Calculated properties

Within SOGGA, CoPt7 (space group Fm-3m) is found to have a volume per atom of 14.4 Å^3/atom.
K₄RbCsTe₂H₂ (space group I4/mmm) (-1.5% axial strain in the [110] direction) was studied in DFT (LDA), where its volume per atom equals 30.1 Å^3/atom.
Within DFT-PBEsol, ZrHfLa₂N₂O₄ (space group C2) is found to have a volume per atom of 13.8 Å^3/atom.
Within AM05, InAuPtBa (space group R3m) is found to have a volume per atom of 26.0 Å^3/atom.
Within GFN1-xTB (tight binding), Si₃CGe₂ (space group I4̄m2) (-2.4% axial strain in the [110] direction) is found to have a volume per atom of 18.2 Å^3/atom.
Within DFT-PBEsol, TaHf₃C₄ (space group Cmmm) is found to have a volume per atom of 11.8 Å^3/atom.
Within hybrid DFT (HSE06), GaAgO₂ (space group I4̄2d) (-1.2% axial strain in the [110] direction) is found to have a volume per atom of 13.7 Å^3/atom. When unstrained GaAgO2 (Pna21) is measured, the volume is 13.59 Å³/atom (293 K, diffraction).
WSSe (space group R3m) (+0.5% biaxial strain in the (0001) plane) was studied in BEEF-vdW, where its volume per atom equals 21.1 Å^3/atom.
SrMg2Bi2 (space group Fmmm) was studied in SCAN+rVV10, where its volume per atom equals 30.3 Å^3/atom.
AgPtPd₂ (space group P4/mmm) was studied in DFT (LDA), where its volume per atom equals 14.7 Å^3/atom.
Within GFN1-xTB (tight binding), AlGa₃O₆ (space group R3̄) is found to have a volume per atom of 10.7 Å^3/atom.
Zn₃Be₂Se₄Te (space group Imm2) was studied in DFT (r2SCAN), where its volume per atom equals 21.6 Å^3/atom.